DFT results

compound & space group & case & experimental value & method & remark & result \\
\hline
Zn3WN4 & Pmn21 & - & band gap 4.0 eV (powder, diffuse reflectance) & QSGW with the vertex & - & vertex-corrected QSGW band gap 4.25 eV; minimum vertical gap E_g,dir at the vertex-corrected QSGW level 4.48 eV \\
strontium germanate & P2₁/c & - & - & DD-r2SCANH with spin-orbit coupling & - & difference between the lowest direct and fundamental band gaps (E_dir − E_g) in DD-r2SCANH 0.02 eV \\
RuTa₁₁Si₂₄ & C2 & - & - & DFT (r2SCAN) & - & computed E_gap 0.00 eV \\
calcium orthovanadate & R3̄m & - & - & DFT (r2SCAN) & - & total magnetic moment per atom 0.00 μB/atom \\
(123̄)-oriented Zr₃Li₄O₈ surface & P2/c & - & - & r2SCAN+rVV10 & about 0.5 eV more on a face of like energy & electron affinity at the semilocal level 1.86 eV; semi-local DFT ionization potential (IP) 6.21 eV \\
InMg₂AgSe₄ & Pmn2₁ & - & - & G0W0 with the Wannier-Mott model (from r2SCAN) & with the binding by the Wannier-Mott model & computed G0W0+BSE optical gap 2.59 eV; lowest direct exciton energy (G0W0+BSE) 2.59 eV \\
β-silver molybdate & - & - & - & r2SCAN+U+rVV10 & - & total magnetic moment per atom 0.00 μB/atom \\
(210)-oriented RuZr₅Sb₂ surface & Pbcn & - & - & DFT (PBEsol) & - & surface energy per unit area 1.55 J/m² \\
SnPd₄ & Cmmm & - & - & DFT (r2SCAN) & - & total magnetic moment per atom 0.00 μB/atom \\
CsK4CuAs2 & P63/mmc & - & - & r2SCAN+rVV10 & - & total magnetic moment per atom 0.00 μB/atom \\
LaHCl2 & P63/mmc & - & - & r2SCAN+rVV10 & - & atomic volume 22.6 Å³ per atom \\
monoclinic Cu2SiS3 & Cc & As on S's site & - & r2SCAN, against HSE06's band edges & - & acceptor ionization energy ΔE_A from the valence band edge 1.23 eV; distance of the deepest charge transition level from the closer band edge 1.22 eV; defect luminescence band maximum 1.11 eV; classical carrier capture barrier ΔE_b 2.53 eV \\